First-principles data

## Ga₃PAs₂ (0 1 0) in Imm2, No. 44, film thickness 6.0 Å
HSE06@PBE results
computed minimum direct band gap: 1.544 eV

## chalcopyrite magnesium silicon nitride in I4̄2d, No. 122
DFT-PBEsol results
mean atomic volume: 10.6 Å³ per atom

## ZrHfBe₁₀ in P6/mmm, No. 191, neutral Hf-on-Be antisite (Hf_Be) (site 2 of 3), 36-atom host supercell, chemical potentials taken from the elemental phases
DFT-PBEsol results
remark: doubtful: it includes the strain energy of another functional's geometry
defect formation energy: 3.85 eV

## CuAgPO₄ in P2₁/c, No. 14, neutral Ag-on-P antisite (Ag_P), 28-atom host supercell
DFT-PBEsol results
remark: doubtful: the cell isn't fully relaxed
total magnetic moment per cell: 0.441 Bohr magnetons
largest local magnetic moment (spin contribution): 0.215 Bohr magnetons

## ReTaS₂Te₂ in Imm2, No. 44, neutral missing S atom (V_S) (next to 2 Re and 1 Ta), 24-atom host supercell
DFT-PBEsol results
N(E) within ~0.4 eV of E_F: 0.556 states/eV per atom

## TiW2HfSi4 in Pmm2, neutral Ti-on-Hf antisite, 32-atom cell, from the pure elements
DFT (LDA) results
defect formation energy: -0.22 eV

## Ga4P2AsSb in R3m, (11-20) surface, 8.1 Å film
PBE+D3 results
remark: doubtful: it includes the strain energy of another functional's geometry
specific surface energy: 0.68 J m-2

## Ga2AlPAs2 in P3m1, (11-20) surface, 4.0 Å film
PBEsol+D3 results
remark: doubtful: it includes the strain energy of another functional's geometry
specific surface energy: 0.81 J m-2

## hafnium oxide (HfO₂) in P4₂/nmc, No. 137, (1 0 0) surface, film thickness 7.2 Å
DFT-PBE results
electron affinity (EA): 2.11 eV
observed: HfO2 (phase not stated): electron affinity = 2.5 eV

## SnSi₃ in P3m1, No. 156, neutral Si-on-Sn antisite (Si_Sn), 36-site supercell, μ_Sn at the Sn-rich limit
DFT-PBE results
defect formation energy: -0.69 eV

## GaAlSb2 in Cm, (010) surface, 11.0 Å film
DFT-PBEsol results
average nearest-neighbor distance ⟨d_NN⟩: 2.788 angstrom
geometric slab thickness excluding atomic radii: 9.159 angstrom
shortest interatomic distance: 2.746 angstrom

## BiSbSeTe₂ in R3m, No. 160, free-standing 2D crystal, 1L
DFT (LDA) results
remark: doubtful: it includes the strain energy of another functional's geometry
ΔE_f: -0.16 eV atom⁻¹

## antimony selenoiodide (SbSeI) in Pnma, No. 62
PBE+D3(BJ) results
lattice parameter a: 8.617 angstrom
lattice constant b: 4.109 angstrom
c: 10.40 angstrom
volumetric mass density: 5.910 g/cm^3
average nearest-neighbor distance ⟨d_NN⟩: 2.816 angstrom
mean Se–neighbor distance (3 nearest neighbors): 2.746 angstrom
observed: a = 8.698, b = 4.127, c = 10.412 Å (structure determination, on the paper's own axes), density = 5.8 g/cm³ (single crystal)

## MnTaSi₄ in C2/m, No. 12
DFT-PBE results
N(E) within ~0.2 eV of E_F: 0.331 states/eV per atom
spin polarization near E_F: 4.29 %
largest local magnetic moment (spin contribution): 0.837 Bohr magnetons

## ZnCuO₂ in P3m1, No. 156, neutral missing O atom (V_O) (site 1 of 6), 48-atom host supercell, chemical potentials taken from the elemental phases
DFT (r2SCAN) results
defect formation energy: 1.69 eV

## Si4GeC3 in P-43m, N substituting for C, 16.7% N
PBE+D3 results
N(E) within ~0.4 eV of E_F: 0.075 states/eV per atom

## Sc6AlIn3N10 in Amm2
mBJ results
electron effective mass: 0.44 mₑ

## SnZnCdGeO₆ in R3, No. 146
DFT-PBE results
lattice parameter a: 5.317 angstrom
c: 15.54 angstrom

## InGaSe2 in R3m, sheet, 2 layers
revPBE+D3(BJ) results
computed E_g: 1.14 eV

## GaIn₂Sb₃ in P3m1, No. 156, neutral missing In atom (V_In) (site 2 of 2), 24-atom host supercell
vdW-DF-C09 results
N(E) within ~0.4 eV of E_F: 0.344 states/eV per atom

## Cu2Sb-type manganese aluminum germanide in P4/nmm, No. 129
DFT (r2SCAN) results
remark: doubtful: it includes the strain energy of another functional's geometry
ΔE_f: -0.19 eV atom⁻¹

## WGeSi in I4mm, (110) surface, 9.2 Å film
DFT-PBEsol results
specific surface energy: 2.22 J m-2

## titanium monoselenide (TiSe), (100)-oriented film, approx. thickness 10 Å, S instead of the outermost Se
hybrid DFT (HSE06) results
computed E_g: 0.00 eV

## AlInO₃ (0 0 1) in C2/m, No. 12, film thickness 11.7 Å
DFT-PBE results
average nearest-neighbor distance ⟨d_NN⟩: 1.852 angstrom
geometric slab thickness excluding atomic radii: 10.67 angstrom
shortest interatomic distance: 1.761 angstrom

## ZrS2 in P21/c, neutral Cu interstitial, 24-atom cell, S-rich
r2SCAN+SOC results
remark: doubtful: it includes the strain energy of another functional's geometry
defect formation energy: 0.54 eV

## hafnium titanate (HfTiO₄) in P2₁2₁2, No. 18, (0 1 0) surface, film thickness 5.1 Å
rSCAN results
remark: doubtful: it includes the strain energy of another functional's geometry
specific surface energy: 1.32 J m-2

## C54 titanium disilicide (1 0 0) in Fddd, No. 70, film thickness 5.9 Å
DFT-PBEsol results
average nearest-neighbor distance ⟨d_NN⟩: 2.481 angstrom
geometric slab thickness excluding atomic radii: 4.693 angstrom
shortest interatomic distance: 2.447 angstrom

## YAuPb in F-43m, neutral Y-on-Pb antisite, 24-atom cell
WC results
remark: doubtful
N(E) within ~0.4 eV of E_F: 0.287 states/eV per atom

## NbFeSe₄ in Cm, No. 8, free-standing 2D crystal, 5-layer slab
r2SCAN+rVV10 results
remark: doubtful: it includes the strain energy of another functional's geometry
cleavage energy: 0.36 J m-2

## FeTaSe4 in Cm, sheet, 4 layers
PBE+D3(BJ) results
remark: doubtful
vacuum work function: 4.71 eV

## monoclinic ZrO2 in P21/c, H substituting for O (3-fold site), 1 in 16
DFT-PBE results
remark: doubtful
total magnetic moment per cell: 0.001 Bohr magnetons
largest local magnetic moment (spin contribution): 0.000 Bohr magnetons

## Al₅Ni₂IrRu₂ (1 1 0) in P4mm, No. 99, film thickness 6.3 Å
PET-OMat-S (machine-learned potential) results
specific surface energy: 1.87 J m-2